Calculated properties

crystal & symmetry & system & functional & result & measured \\
\hline
Ga$_4$NP$_2$As & Pmm2, No. 25 & As-site C, substituted fraction x = 1/4 & HSE06 hybrid DFT & computed widest gap near the Fermi level 0.994 eV; computed gap between filled and empty levels 0.000 eV & - \\
Zr$_3$Fe$_3$NiGe$_2$ & P31m, No. 157 & Ge-site Al, substituted fraction x = 1/6 & HSE06 hybrid DFT & density of states within about 0.4 eV of the Fermi level 0.425 states/eV per atom; spin polarisation near the Fermi level -11.91 %; net spin moment of the cell 24.24 μB; largest spin moment on one atom 3.149 μB & - \\
La$_5$Ag$_4$Cu & P4/mmm, No. 123 & - & r2SCAN meta-GGA & volume 27.0 Å³/atom & - \\
Rb2CoI4 & P21/m & neutral I interstitial, 28-atom cell & GW (G0W0 from r2SCAN) & computed widest gap near the Fermi level 1.775 eV; computed gap between filled and empty levels 1.775 eV & - \\
Rh$_8$Ni (0 0 1) surface & I4/mmm, No. 139 & slab thickness = 7.5 Å & r2SCAN meta-GGA & computed band gap 0.00 eV & - \\
MgRh$_3$In$_2$ & P-3m1, No. 164 & - & r2SCAN+rVV10+SOC & density of states within about 0.4 eV of the Fermi level 0.278 states/eV per atom & - \\
Al$_2$SbBi & - & slab model of the (110) surface, thickness ≈ 9 Å & DFT (PBEsol) & lattice constant a 7.653 Å; lattice constant b 7.653 Å; mean distance to the nearest neighbour 2.682 Å; height between the outermost atoms 7.274 Å & - \\
Pd6InBi2 & - & (10-10) film, about 13 Å thick (on the ordered crystal's own axes), with Zn for the outermost Pd & HSE06 hybrid DFT & computed band gap 0.00 eV & - \\
ZrCuAl & P-6m2 & neutral B interstitial, 36-atom cell, from the pure elements & DFT (PBEsol) & formation energy 0.10 eV & - \\
YRuZn2 & I4/mmm & (100) surface, 6.0 Å film & DFT (PBEsol) & density of states within about 0.2 eV of the Fermi level 0.928 states/eV per atom & - \\
FeCo$_3$Pd$_2$ (10-10) surface & P-3m1, No. 164 & slab thickness = 4.5 Å & r2SCAN meta-GGA & mean distance to the nearest neighbour 2.390 Å; distance between the film's outermost nuclei 3.424 Å; shortest distance between two atoms 2.309 Å & - \\
dicalcium cuprate & Immm, No. 71 & - & r2SCAN meta-GGA & lattice constant a 3.248 Å; lattice constant b 3.785 Å; lattice constant c 12.10 Å; density 4.281 g/cm³; mean distance to the nearest neighbour 2.046 Å; shortest distance between two atoms 1.892 Å & a = 3.259, b = 3.779, c = 12.239 Å (diffraction, on the paper's own axes), density 4.28 g/cm³ (single crystal, directly measured density) \\